First-principles data

According to r2SCAN meta-GGA, PdAuAl4 [I41/amd] has a cell volume per atom of 18 Å³/atom.

According to r2SCAN+rVV10, Ra3SnS4 [#160] has a cell volume per atom of 34 Å³/atom.

At the r2SCAN meta-GGA level, SrPd9Si2P3 [#194] shows a cell volume per atom of 17 Å³/atom.

At the DFT (PBEsol) level, BaPdAl [#129] shows a cell volume per atom of 27 Å³/atom.

At the r2SCAN meta-GGA level, K2Li2Th3P4 [#156] shows a cell volume per atom of 28 Å³/atom.

According to r2SCAN+rVV10, Ba(SH)(SeH) [#2] has a cell volume per atom of 24 Å³/atom.

At the HSE06 hybrid DFT level, B-Nb2O5 [C2/c] shows a cell volume per atom of 12 Å³/atom. Experiment gives it a volume of 11.91 Å³/atom (diffraction).

At the r2SCAN meta-GGA level, Ba2CuScO4 [#123] shows a cell volume per atom of 17 Å³/atom.

At the optB86b-vdW level, InAlO3 [#160] shows a cell volume per atom of 11 Å³/atom.

According to r2SCAN+rVV10, HfS2 [Pnma] has a cell volume per atom of 18 Å³/atom.

At the HSE06 hybrid DFT level, LiSi2N3 [Cmc21] shows a cell volume per atom of 10 Å³/atom.

According to r2SCAN+rVV10, P4S3 [R3m] has a cell volume per atom of 24 Å³/atom. Experimentally, P4S3 (Pnma) has a volume of 24.29 Å³/atom (diffraction).

At the r2SCAN+rVV10 level, NaHgP [P63/mmc] shows a cell volume per atom of 22 Å³/atom.

According to r2SCAN+rVV10, AgAuTe2 [#164] has a cell volume per atom of 25 Å³/atom.

According to r2SCAN meta-GGA, NaSr2As2H [#156] has a cell volume per atom of 25 Å³/atom.

According to r2SCAN+rVV10, Ra2ZrSe4 [#139] has a cell volume per atom of 32 Å³/atom.